Simulation summary

HSE06 predicts that cubic Zn<sub>4</sub>Se<sub>3</sub>S (P-43m) has a computed energy band gap of 2.66 eV.

HSE06@PBE gives trigonal CdZnSeTe(11-20) surface (P3m1) (thickness t = 6.4 Å) a computed energy band gap of 2.67 eV.

r2SCANh+D4 predicts that trigonal In<sub>3</sub>Ga<sub>9</sub>Te<sub>2</sub>SeS<sub>9</sub> (P31m) has a computed energy band gap of 1.84 eV.

PBEsol predicts that monoclinic Tl<sub>2</sub>BiSbSe<sub>4</sub>(010) surface (C2/m) (thickness t = 4.2 Å) has a computed energy band gap of 1.54 eV.

HSE06@PBE predicts that monoclinic SnGeS<sub>4</sub> (P2/m) has a computed energy band gap of 1.57 eV.

In the lab, WS2 (monolayer, P63/mmc) shows a band gap of 2.41 eV (monolayer, 20 K, reflectance contrast spectroscopy). HSE06@PBE gives a two-dimensional crystal of 2H-WS<sub>2</sub> (P6<sub>3</sub>/mmc) (1-layer-thick film) a computed energy band gap of 2.42 eV.

revPBE gives a (11-20)-cut slab of Si<sub>3</sub>C (~8 Å thick, outermost Si replaced by Sn) a computed energy band gap of 0.00 eV.

HSE06 predicts that tetragonal Li<sub>2</sub>PdH<sub>4</sub>(101) surface (I4/mmm) (thickness t = 3.7 Å) has a computed energy band gap of 3.50 eV.

HSE06@PBE gives orthorhombic Na<sub>2</sub>MgCl<sub>4</sub>(100) surface (Pbam) (thickness t = 13.7 Å) a computed energy band gap of 5.25 eV.

PBE predicts that a two-dimensional crystal of CrSiS<sub>3</sub> (remark: not the ground state) has a computed energy band gap of 1.00 eV.

HSE06 predicts that a two-dimensional crystal of monoclinic ZnPTe<sub>3</sub> (C2/m) (1-layer-thick film) has a computed energy band gap of 1.21 eV.

PBE0@PBE predicts that monoclinic CdBrCl (Cm) has a computed energy band gap of 4.80 eV.